DFT results

Calculations on Ag3TaS4 (P-43m) with r2SCAN yield a bulk modulus K of 24 GPa. With r2SCAN, we obtain for spinel CdAl2S4 a bulk modulus K of 88 GPa. As measured, CdAl2S4 (defect chalcopyrite, I-4) has a bulk modulus of 44.6 GPa (second-order Birch-Murnaghan fit, high-pressure X-ray diffraction). With r²SCAN+rVV10, we obtain for BiRuO5 (P1) a bulk modulus K of 28 GPa. Calculations on CdNi2F6 (P-31m, #162) with r²SCAN+U yield a bulk modulus K of 98 GPa. With PBEsol, we obtain for Ti5Ga3O (P63/mcm, #193) a bulk modulus K of 149 GPa. With r2SCAN, we obtain for Y5N4 (P-3m1, #164) a bulk modulus K of 124 GPa. With r2SCAN, we obtain for huntite-type PrGa3(BO3)4 a bulk modulus K of 191 GPa. With r2SCAN, we obtain for LaPt2B2C (I4/mmm, #139) a bulk modulus K of 202 GPa. With r2SCAN, we obtain for KNi2In9 (P6/mmm) a bulk modulus K of 51 GPa. Calculations on Na2ZrS3 (C2/m) with r2SCAN yield a bulk modulus K of 47 GPa. With r2SCAN, we obtain for Sr2NiSi3 (P-62m, #189) a bulk modulus K of 58 GPa. With r2SCAN, we obtain for Sr2Zn3As2O2 (I4/mmm, #139) a bulk modulus K of 75 GPa. Calculations on Hf5Sn3B (P63/mcm, #193) with r2SCAN yield a bulk modulus K of 125 GPa. With r2SCAN, we obtain for Zr4Re2N (Fd-3m, #227) a bulk modulus K of 194 GPa. With r2SCAN, we obtain for smithsonite (ZnCO3) (R-3c) a bulk modulus K of 136 GPa. As measured, ZnCO3 (R-3c) has a bulk modulus of 124 GPa (compression equation of state). Calculations on Pd8GeTe2 (R3c, #161) with r2SCAN yield a bulk modulus K of 143 GPa. With r2SCAN, we obtain for BiNiSe (P213, #198) a bulk modulus K of 89 GPa. Calculations on HfCoAl2 (Cmcm, #63) with r2SCAN yield a bulk modulus K of 148 GPa. With r²SCAN+U, we obtain for infinite-layer SrFeO2 (P4/mmm, #123) a bulk modulus K of 116 GPa. With r2SCAN, we obtain for LaRhSbO6 (P312, #149) a bulk modulus K of 145 GPa. With r2SCAN, we obtain for Rh2Si (Pnma, #62) a bulk modulus K of 242 GPa. Calculations on RaGa2O4 (P63, #173) with r2SCAN yield a bulk modulus K of 81 GPa. Calculations on Ba2AuIn5 (Cmcm, #63) with r2SCAN yield a bulk modulus K of 41 GPa. With r2SCAN, we obtain for spinel Ni2GeO4 a bulk modulus K of 210 GPa. When it is measured, the bulk modulus is 203 GPa. With r²SCAN+rVV10, we obtain for CdAlSbSe (Pmn21, #31) a bulk modulus K of 53 GPa. Calculations on AuCrS2 (R-3m, #166) with r2SCAN yield a bulk modulus K of 87 GPa. Calculations on Ti3Pd2 (I4/mmm, #139) with r2SCAN yield a bulk modulus K of 151 GPa. Calculations on Mn3ZnN (Pm-3m, #221) with PBEsol yield a bulk modulus K of 190 GPa. Calculations on Cu2S (P43212) with r2SCAN yield a bulk modulus K of 103 GPa. With r2SCAN, we obtain for Er2TeO6 (P42/mnm, #136) a bulk modulus K of 177 GPa. Calculations on Bi2Ga4O9 (P21212, #18) with r2SCAN yield a bulk modulus K of 102 GPa. In experiments on Bi2Ga4O9 (Pbam), the bulk modulus is 102 GPa (synchrotron powder XRD in diamond anvil cell). Calculations on ScPt2In2 (P-3m1, #164) with r2SCAN yield a bulk modulus K of 127 GPa.